Computed values

compound	symmetry	case	theory	remark	result	expt.
CdGe2O5	C2/c	-	DFT-HSE06	-	calculated smallest direct gap 3.629 eV	-
Mg4CdZnO6	P-3m1	-	DFT-PBEsol	-	volume 10.0 Å³ per atom	-
Cd₂HgS₂Se	Imm2, No. 44	-	DFT-PBEsol	-	bulk modulus 58 GPa	-
BaSrCa₂Sn₂	Pmn2₁, No. 31	-	DFT-HSE06	-	lattice constant a 5.244 Å; lattice constant b 8.684 Å; lattice constant c 9.706 Å; density 4.077 g/cm³; mean distance to the nearest neighbour 3.342 Å	-
CaHN	I4mm, No. 107	with the lattice vectors of SrHN	PBEsol+D3(BJ)	-	mean electronic relative permittivity 4.799; long-wavelength refractive index (mean over directions) 2.191; birefringence (extraordinary less ordinary index) -0.181	-
In₃GaSbAs₃	R3m, No. 160	-	r2SCAN+D4	doubtful: it includes the strain energy of another functional's geometry	formation energy -0.34 eV per atom	-
Ti₄PtPd	P4/mmm, No. 123	-	DFT-HSE06	-	density of states within about 0.2 eV of the Fermi level 0.460 states/eV per atom	-
Ca2MgBiAs	Cmc21	-	HLE17	-	mean electron effective mass 0.42 electron masses	-
Ba₂N₂H	C2/c, No. 15	-	DFT-r2SCAN	-	shortest distance from N to its first shell of neighbours 1.279 Å; longest distance from N to its first shell of neighbours 1.279 Å	-
Zn₄Pt₂GaSi	P6̄m2, No. 187	-	DFT-r2SCAN	-	formation energy -0.42 eV per atom	-
Rh₂ZnGa	P4/mmm, No. 123	-	HSE12s	-	density of states within about 0.2 eV of the Fermi level 0.215 states/eV per atom; mean Fermi velocity 9.168 10⁵ m/s	-
ZrNb₃N₄	I4/mmm, No. 139	-	DFT-HSE06	doubtful: it includes the strain energy of another functional's geometry	formation energy -1.23 eV per atom	-
Mg₂Ir₂P	P4/mbm, No. 127	-	TM	-	formation energy -0.35 eV per atom	-
potassium phosphide (K₃P)	P6₃/mmc, No. 194	+3.6% (0001) biaxial strain	DFT-r2SCAN	-	volume 37.2 Å³ per atom	-
Mg3Sb2O8	R-3m	-	DFT-r2SCAN	-	static dielectric constant 9.9	-
Ba4BiAsO8	Cmmm	-	DFT-HSE06	-	calculated band gap 2.69 eV	-
CaRh2O6	P-31m	-	MACE-MPA-0 (machine-learned potential)	-	formation energy -1.32 eV per atom	-
Sc₂MnIr₂Sn	P3̄m1, No. 164	-	PBEsol+SOC	-	net magnetic moment 0.65 μB per atom	-
TiNbSi₄	P1̄, No. 2	-	DFT-PBEsol	-	bulk modulus 154 GPa	-
Ba₂Ru₂RhAuB₄	C222, No. 21	-	PET-OMat-S (machine-learned potential)	-	volume 18.3 Å³ per atom	-
CsNa₂CuO₂	I4/mmm, No. 139	-	GAM	-	shear modulus (Hill average) 9.65 GPa; Young's modulus (Hill average) 26.47 GPa; elastic constant C11 50.60 GPa; elastic constant C12 24.75 GPa; elastic constant C13 26.45 GPa	-
La₄Ti₃O₁₂	R3̄, No. 148	+0.75% (0001) biaxial strain	r2SCAN+rVV10	-	calculated band gap 3.39 eV	unstrained La4Ti3O12 (R-3): band gap = 3.95 eV (powder, diffuse reflectance onset)
Ca₃Zn₂Ga	P4/mmm, No. 123	+0.5% (100) biaxial strain	HISS	-	calculated band gap 0.00 eV	-
BiNbO4	I41/a	-	DFT-HSE06	-	volume 13.4 Å³ per atom	BiNbO4 (P-1): volume = 13.55 Å³/atom (diffraction)